DFT results

r2SCAN gives Fe$_2$OsAl (space group Pmmm, orthorhombic) a maximum local magnetic moment of 2.98 Bohr magnetons, a μ$_{0M}$ of 0.00 T, an unsigned degree of spin polarisation at E$_F$ of 0.00 % and an energy by which FM order is favored over the best competing order of -40.5 meV per magnetic atom.

r2SCAN predicts that CaCr2O4 (space group Pmma) has a K$_0$ of 139 GPa. When CaCr2O4 (Pnma) is measured, the bulk modulus is 183 GPa (295 K, synchrotron X-ray diffraction to 16.2 GPa).

r2SCAN predicts that InAl$_3$N$_4$ (space group P2$_1$, monoclinic) has a D$_{calc}$ of 4.55 g/cm³ and a formation energy ΔE$_{cp}$ relative to the most competing phases of 16 meV/atom.

r2SCAN gives Fe$_2$Ga$_2$Ge$_3$ (space group P-4m2, tetragonal) a formation energy ΔE$_{cp}$ relative to the most competing phases of 66 meV/atom, a cohesive energy of the solid of 3.81 eV atom⁻¹ and an electronic DOS g(E$_F$) of 0.32 per eV per atom.

r2SCAN predicts that TiTa5Mn6C2 (space group I41md) has a D$_{calc}$ of 11.18 g/cm³, a formation energy ΔE$_{cp}$ relative to the most competing phases of 33 meV/atom, a cohesive energy of the solid of 5.98 eV atom⁻¹ and an electronic DOS g(E$_F$) of 0.41 per eV per atom.

an optimally tuned hybrid (PBE-based) predicts that Li3Be2(PO4)F4 (space group I-4) has a calculated difference between the minimum direct gap and the fundamental gap with the optimally tuned hybrid functional of 0.26 eV, a tuned short-range Fock exchange fraction α of 41.4 % and a spread of the WF selected for tuning of 3.64 Å².

r2SCAN+rVV10 gives MgC (space group P-3m1, trigonal) an E$_f$ of 0.04 eV atom⁻¹.

r2SCAN+rVV10 predicts that ScIn$_5$S$_4$ (space group P2/m, monoclinic) has a formation energy ΔE$_{cp}$ relative to the most competing phases of 51 meV/atom, a cohesive energy of the solid of 3.83 eV atom⁻¹ and an electronic DOS g(E$_F$) of 0.13 per eV per atom.

r2SCAN predicts that V$_{14}$Mn$_{11}$C$_{10}$ (space group I4/m, tetragonal) has an E$_f$ of -0.39 eV atom⁻¹.

r2SCAN gives tetragonal NiCoPr2C2 (space group #141) (remark: 4f levels left out) a calculated band gap of 0.00 eV.

r2SCAN gives La$_3$Au$_5$Si$_2$ (space group Cm, monoclinic) an E$_f$ of -0.84 eV atom⁻¹.

r2SCAN gives Co$_3$Pt (space group P4/mmm, tetragonal) a K$_0$ of 213 GPa.

r2SCAN+rVV10 gives Ba$_2$Sr$_2$BiSbTe (space group P2$_1$2$_1$2$_1$, orthorhombic) a calculated band gap of 1.48 eV.

r2SCAN predicts that AgSbS$_2$ (silver antimony disulfide) (space group R-3m, rhombohedral) has a D$_{calc}$ of 5.73 g/cm³, a formation energy ΔE$_{cp}$ relative to the most competing phases of 70 meV/atom and a cohesive energy of the solid of 3.02 eV atom⁻¹. In the lab, AgSbS2 (miargyrite, C2/c) shows a density of 5.25 g/cm³ (specific gravity of mineral).

r2SCAN+rVV10 predicts that Co$_2$B$_2$O$_3$Se$_3$ (space group P3, trigonal) has a V/N of 14.9 A^3/atom.

HSE06 gives MnAl2O5 (space group Cc) an E$_f$ of -2.56 eV atom⁻¹.